Calculated properties

With PBE, we obtain for Ti2NbCo2Al3 [Pmm2] a net magnetic moment of 0.2 μB per atom.

With mBJ, we obtain for GaAl2BN4 [P1] (remark: doubtful: the cells may differ in a second way, such as a distortion that only some of them made, so their differences needn't come from the stated change) a mean electron effective mass of 0.49 electron masses.

With SevenNet-0 (machine-learned potential), we obtain for cubic Zr₆PdZn [Pm3̄] (remark: without LO-TO splitting) a highest zone-center phonon frequency of 164 cm⁻¹.

With PET-OMat-S (machine-learned potential), we obtain for hexagonal GaTe [P6₃/mmc] (remark: doubtful: it includes the strain energy of another functional's geometry) a formation energy of -0.4 eV per atom. Experiment gives GaTe (C2/m) a formation enthalpy of -78 kJ/mol (298 K, calorimetry).

Calculations on rock-salt InN [Fm-3m] with r2SCAN+SOC yield a volume of 13 Å³ per atom. Measurements on InN (P63mc) find a volume of 15.39 Å³/atom (diffraction).

With LDA, we obtain for tetragonal Ag₂GaVTe₄ [I4̄] a volume of 28 Å³ per atom.

With optB88-vdW, we obtain for 1T-PtSe2 [P-3m1] (-1% biaxial strain in the (0001) plane) (remark: doubtful: it relaxed to a cell whose proportions differ from the given one's by over 8%; without LO-TO splitting) a highest zone-center phonon frequency of 219 cm⁻¹.

With PBEsol, we obtain for Mg2Sb3AsO12 [Cmm2] (remark: doubtful) a mean electronic relative permittivity of 4.404 and a long-wavelength refractive index (mean over directions) of 2.099.